First-principles data

According to PBE+D3, ordered In₀.₅Al₀.₅N (#156) ([1-100]–[0001] shear strain: +3.6%) has an electron effective mass of 0.12 m0.

At the rev-vdW-DF2 level, W4S3Se5 (P3m1) (+1% biaxial strain in the (0001) plane) shows an electron effective mass of 0.43 m0.

At the DFT-LDA level, Ge₈S₂Se₅Te (#6) (+1% [100] uniaxial strain) shows an electron effective mass of 0.25 m0.

At the r2SCAN meta-GGA level, Ta₃NbN₄O₄ (#8) (-3% equibiaxial strain in (100), other strain components zero) (remark: doubtful) shows an electron effective mass of 0.80 m0.

According to GLLB-SC, ordered Cd₀.₅Zn₀.₅S (#156) has an electron effective mass of 0.18 m0.

At the GGA-PBEsol level, KScAg4O4 (I-4m2) shows an electron effective mass of 0.29 m0.

According to PW91, Sc₂Ga₂Al₃N₇ (#8) (remark: doubtful) has an electron effective mass of 0.56 m0.

According to DFT-LDA, AlB₃N₄ (#44) has an electron effective mass of 0.53 m0.

At the GGA-PBEsol level, ordered Sn₀.₅Si₀.₅O₂ (#216) (P = 1 GPa) shows an electron effective mass of 0.48 m0.

According to PBE+D3(BJ), Pb2CaI6 (P3m1) (-0.75% biaxial strain in the (0001) plane) has an electron effective mass of 0.34 m0.

At the GGA-PBE level, InSc₃O₆ (#8) (+3.6% equibiaxial strain in (010), other strain components zero) shows an electron effective mass of 0.56 m0.

According to DFT-LDA, In₆P₅As (#115) has an electron effective mass of 0.03 m0.

At the GGA-PBEsol level, ScAl₃O₆ (#148) (remark: doubtful) shows an electron effective mass of 2.48 m0.

At the PBE+D3(BJ) level, Cd4TeS3 (P-43m) (+1.6% uniaxial strain along [111]) shows an electron effective mass of 0.09 m0.

At the GGA-PBE level, SrCaTi₂O₆ (#63) (+2% equibiaxial strain in (001), other strain components zero) (remark: doubtful) shows an electron effective mass of 0.73 m0.

At the GGA-PBEsol level, YLuSi₂O₇ (#5) shows an electron effective mass of 0.48 m0.

According to PW91, Hf₂ZrTiO₈ (#111) ((001) plane strained biaxially by -1.2%) has an electron effective mass of 2.04 m0.

According to GLLB-SC, calcite-type NaNO₃ has an electron effective mass of 3.42 m0.

According to GGA-PBE, B₃Al₅N₈ (#6) has an electron effective mass of 0.85 m0.

At the r2SCAN meta-GGA level, GaAlB₂N₄ (#38) (-1% [100] uniaxial strain) shows an electron effective mass of 0.47 m0.

According to GGA-PBE, a 2D slab of GeSb₂SeTe₃ (uniaxial Δa/a_0 = -0.5%, with a the shortest lattice vector) (remark: doubtful: the gap is so narrow that the bands may be inverted) has an electron effective mass of 0.10 m0.

At the GGA-PBE level, ordered In₀.₄Al₀.₆As (#5) (+2% equibiaxial strain in (001), other strain components zero) shows an electron effective mass of 0.04 m0.

At the GGA-PBE level, fluorite MgF₂ (#225) (-2% [110] uniaxial strain) shows an electron effective mass of 0.49 m0.

At the DFT-LDA level, GaN (#194) shows an electron effective mass of 0.21 m0. In experiments on GaN (wurtzite, P63mc), the electron mass is 0.2 m_e.